DFT results

Q: What does TM give for trigonal ordered Hf$_{0.25}$Zr$_{0.75}$S$_{0.25}$Se$_{1.75}$ (P3m1, No. 156) (remark: doubtful: it includes the strain energy of another functional's geometry)?
A: The ΔE$_f$ is -1.43 eV atom⁻¹.

Q: What does PBEsol+SOC give for LaAg2Si2 (Fmmm)?
A: The DOS near E$_F$ (about ±0.4 eV) is 0.275 states/eV per atom.

Q: What does PBEsol give for trigonal ordered Hg$_{0.125}$Zn$_{0.875}$Te (P3m1, No. 156)?
A: The m$_h$* (harmonic average over directions) is 0.222 m_e, the Voigt–Reuss–Hill shear modulus is 22.22 GPa, the Young's modulus (Voigt–Reuss–Hill average) is 57.89 GPa, the C11 is 79.79 GPa and the C12 is 36.12 GPa.

Q: What does r2SCAN give for Li2O (P42/mnm) (-3.6% biaxial strain in the (110) plane)?
A: The relative change in the (110) interplanar spacing is 0.958 %.

Q: What does HSE06+D3 give for t-Se (+0.75% uniaxial strain along [1-100]) (remark: without LO-TO splitting)?
A: The ω$_{max}$(Γ) is 266 cm⁻¹.
In the lab, unstrained Se (P3221) shows a highest zone-centre phonon of 237 cm⁻¹ (Raman-active A1 mode).

Q: What does PET-OMat-S (machine-learned potential) give for Ga4PAsSb2 (Pmm2)?
A: The lowest zone-center optical phonon frequency (negative if imaginary) is 48.43 cm⁻¹, the κ$_l$,avg (300 K) is 12.58 W/m·K and the mean phonon thermal conductivity κ$_{ph}$ at 300 K, excluding phonon-isotope scattering is 12.78 W/m·K.

Task: estimate the HSE06 result for hexagonal RbAuI$_2$ (P6$_3$/mmc, No. 194).
Answer: computed band gap 4.16 eV

Task: estimate the r2SCAN result for tetragonal TaIr$_2$Cu (P4/mmm, No. 123).
Answer: DOS near E$_F$ (about ±0.2 eV) 0.175 states/eV per atom, average Fermi velocity 6.006 10⁵ m/s, orientationally averaged unscreened plasma frequency 3.612 eV, intraband plasma energy for polarisation parallel to the basal plane 3.719 eV, c-axis unscreened plasma energy 3.390 eV and (ρλ)_avg over directions 26.57 10⁻¹⁶ Ω m²

Task: estimate the optB86b-vdW result for TiTa2Mo3 (P4/mmm).
Answer: ΔE$_f$ -0.13 eV atom⁻¹

Q: What does r2SCAN give for monoclinic Ga$_6$AsP$_2$Sb$_3$ (C2/m, No. 12) (on the lattice of In6AsP2Sb3) (remark: without LO-TO splitting)?
A: The ω$_{max}$(Γ) is 213 cm⁻¹.

Q: What does vdW-DF-cx give for rutile VO2 (P42/mnm)?
A: The DOS near E$_F$ (about ±0.4 eV) is 0.538 states/eV per atom, the spin polarization around the Fermi energy is 76.60 % and the maximum site-projected spin moment is 1.002 μB.

Q: What does PET-MAD-S 1.6 (machine-learned potential) give for orthorhombic RuWO$_5$ (Amm2, No. 38) (remark: without LO-TO splitting)?
A: The ω$_{max}$(Γ) is 877 cm⁻¹.

Q: What does HSE06 give for trigonal PbRuTeO$_6$ (P312, No. 149) (+2% biaxial strain in the (0001) plane)?
A: The magnetic moment is 0.22 μ_B/atom.

Task: estimate the r2SCAN result for hexagonal Mg$_3$BN$_3$ (P6$_3$/m, No. 176) (at 9 GPa).
Answer: computed band gap 2.90 eV

Q: What does r2SCAN+SOC give for Nb3B4 (Immm) (-2.4% biaxial strain in the (100) plane)?
A: The DOS near E$_F$ (about ±0.2 eV) is 0.262 states/eV per atom, the elastic strain energy is 25.09 meV per atom and the avg. in-plane stress (+ = tension) is -16.73 GPa.

Q: What does HSE06 give for monoclinic ordered V$_5$In$_{0.5}$Ga$_{0.5}$ (C2/m, No. 12) (+2% biaxial strain in the (100) plane, other dimensions held)?
A: The computed band gap is 0.00 eV.